DFT results

KGaO2 (space group P63/mmc, no. 194) by LDA → lowest zone-center optical phonon frequency (negative if imaginary) 73.09 cm⁻¹
WAlS3O (space group P-1, no. 2) by r2SCAN (remark: doubtful: the cell and its end members may not have kept one structure) → WAlO4–WAlS4 mixing energy (P21/c endmembers as reference) 171.3 meV/atom
cubic KTaO3, -2.4% uniaxial deformation along [001] by PBEsol → average volume per atom 12 Å3/atom; vs lab value: unstrained KTaO3 (Pm-3m): volume 12.69 Å³/atom (298 K, diffraction)
Mg3Y6Cu2Ni (space group Cmmm, no. 65), (010) plane strained biaxially by +1% by r2SCAN → lowest zone-center optical phonon frequency (negative if imaginary) 59.10 cm⁻¹
YSeF (space group P-6m2, no. 187) by LDA → average volume per atom 17 Å3/atom; vs lab value: YSeF (Pnma): volume 21.28 Å³/atom (diffraction)
YZrAl4 (space group F-43m, no. 216) by HSE06 → calculated band gap 0.0 eV
RbSrRhF6 (space group P312, no. 149) by HISS → calculated lowest direct bandgap 5.874 eV, G_Hill 19.88 GPa, Hill-averaged Young's modulus 53.04 GPa, single-crystal elastic constant C11 87.27 GPa, single-crystal elastic constant C12 52.69 GPa, single-crystal elastic constant C13 40.50 GPa
Hg4SSeTe2 (space group Amm2) by PET-OMat-S (machine-learned potential) → lowest zone-center optical phonon frequency (negative if imaginary) 16.63 cm⁻¹
CsBrI2 (space group R-3m, no. 166) by PET-MAD-S 1.6 (machine-learned potential) → ΔH_f -1.1 eV/atom
TiPtS2Se2 (space group P3m1, no. 156) by rVV10 (remark: without LO-TO splitting) → highest-frequency Γ mode without LO–TO splitting 311 cm⁻¹
Cd8SeTe7 (space group P-4m2, no. 115) by PET-OMat-S (machine-learned potential) → lowest zone-center optical phonon frequency (negative if imaginary) 32.00 cm⁻¹, mean phonon thermal conductivity κ_ph at a temperature of 300 K 4.065 W/mK, phonon thermal conductivity κ_ph in the plane normal to c at 300 K 3.998 W/mK, lattice contribution to the c-axis thermal conductivity at 300 K 4.199 W/mK, Tr(κ_L)/3 at 300 K with zero isotopic mass variance 4.117 W/mK
SrV2PdO8 (space group P-3, no. 147) by r2SCAN+D3(BJ) → ΔH_f -2.2 eV/atom
Li3RhO4 (space group Cmmm) by HISS (remark: not the ground state) → calculated band gap 2.3 eV
NbO (space group Pm-3m, no. 221), -1% uniaxial deformation along [111] by r2SCAN → density of states N(E) averaged over approximately E_F ± 0.2 eV 0.333 states/eV per atom, directionally averaged bare plasma frequency 5.376 eV, ħω_p,ab 5.342 eV, c-axis unscreened plasma energy 5.444 eV, ρ × λ (directional average) 11.12 10⁻¹⁶ Ω m², in-plane ρλ product 11.23 10⁻¹⁶ Ω m²
BaTiP2O8 (space group P-3m1, no. 164) by HISS → calculated band gap 5.0 eV; vs lab value: BaTiP2O8 (phase not stated): band gap 3.8 eV (298 K)
LaAlCN2O2 (space group P3m1, no. 156) by RPA@r2SCAN → ΔH_f -1.6 eV/atom